Simulation summary

In the lab, Zr6Fe23 (Fm-3m) shows a volume of 13.77 Å³/atom (diffraction). According to r2SCAN, Th6Mn23-type Zr6Fe23 has an average volume per atom of 14.0 Å3/atom.
According to r2SCAN, NdNiAl4 [Cmcm, orthorhombic] has an average volume per atom of 17.8 Å3/atom.
According to r2SCAN, Ni4CuGa3 [P4/mmm] has an average volume per atom of 11.6 Å3/atom.
According to r2SCAN, Ca2PN3 [Cmce, orthorhombic] has an average volume per atom of 12.5 Å3/atom.
According to r2SCAN, Li3V2Sb4 [P63/mmc, hexagonal] has an average volume per atom of 20.2 Å3/atom.
At the r2SCAN+rVV10 level, PZT 20/80 [P4, tetragonal] shows an average volume per atom of 13.0 Å3/atom.
In experiments on Sc2Pt (Pnma), the volume is 20.24 Å³/atom (diffraction). According to r2SCAN, Sc2Pt [Pnma, orthorhombic] has an average volume per atom of 20.3 Å3/atom.
At the r2SCAN level, HoFeB4 [Pbam] shows an average volume per atom of 9.4 Å3/atom.
At the r2SCAN+rVV10 level, LiBH3 [P21/c, monoclinic] shows an average volume per atom of 7.3 Å3/atom.
At the r2SCAN+rVV10 level, AgCuGa2Te2Se2 [C2, monoclinic] shows an average volume per atom of 25.6 Å3/atom.
At the r2SCAN+U level, Ba4Nd4Cu4MnTi3O22 [P4mm, tetragonal] shows an average volume per atom of 12.6 Å3/atom.
At the r2SCAN level, Ba2CrO5 [C2/m, monoclinic] shows an average volume per atom of 18.2 Å3/atom.
At the r2SCAN level, Ag2CuSbS4 [I-42m] shows an average volume per atom of 22.4 Å3/atom.
At the r2SCAN level, Sr2GeS4 [P21/m, monoclinic] shows an average volume per atom of 25.4 Å3/atom.
At the r2SCAN level, Sc6Co2Ge [Immm, orthorhombic] shows an average volume per atom of 19.2 Å3/atom.
According to r2SCAN+rVV10, barium hexafluorostannate [R-3, rhombohedral] has an average volume per atom of 14.2 Å3/atom.
According to r2SCAN+U, Ni2TiO4 [Fd-3m] has an average volume per atom of 10.4 Å3/atom.
Experimentally, Ti2N (I41/amd) has a volume of 12.58 Å³/atom (diffraction). According to r2SCAN, dititanium nitride [P-31m, trigonal] has an average volume per atom of 12.2 Å3/atom.
When Sr3SiO (Pnma) is measured, the volume is 25.54 Å³/atom (diffraction). At the r2SCAN+rVV10 level, Sr3SiO [Pnma] shows an average volume per atom of 25.3 Å3/atom.
According to r2SCAN+U, Li5Ni5Sn2O12 [C2, monoclinic] has an average volume per atom of 9.3 Å3/atom.
At the HSE06 level, kesterite Ag2ZnGeS4 shows an average volume per atom of 21.8 Å3/atom.
At the r2SCAN level, YCo2B6 [Immm, orthorhombic] shows an average volume per atom of 8.8 Å3/atom.
When SiS2 (Ibam) is measured, the volume is 24.65 Å³/atom (diffraction). At the r2SCAN+rVV10 level, orthorhombic silicon(IV) sulfide [Ibam, orthorhombic] shows an average volume per atom of 24.3 Å3/atom.
At the r2SCAN+rVV10 level, Tl2BiSbTe4 [P2/m, monoclinic] shows an average volume per atom of 34.0 Å3/atom.
According to r2SCAN+U+rVV10, FeTe3O7Cl [P21/c, monoclinic] has an average volume per atom of 16.6 Å3/atom.
At the r2SCAN+U level, CaMn2SnO6 [R3] shows an average volume per atom of 11.6 Å3/atom.
At the HSE06 level, MnBO3 [C2/c, monoclinic] shows an average volume per atom of 9.1 Å3/atom.
At the r2SCAN level, MoAlGe [P3212, trigonal] shows an average volume per atom of 14.9 Å3/atom.
According to r2SCAN, SrCu2CdSn [Cm, monoclinic] (ISPIN = 1) has an average volume per atom of 22.3 Å3/atom.
According to r2SCAN+rVV10, Y2PtSn [P4/mmm, tetragonal] has an average volume per atom of 23.7 Å3/atom.
According to r2SCAN, CuGePSe [Pca21] has an average volume per atom of 20.3 Å3/atom.
At the r2SCAN+rVV10 level, Ge2TeSe [Pm] shows an average volume per atom of 25.5 Å3/atom.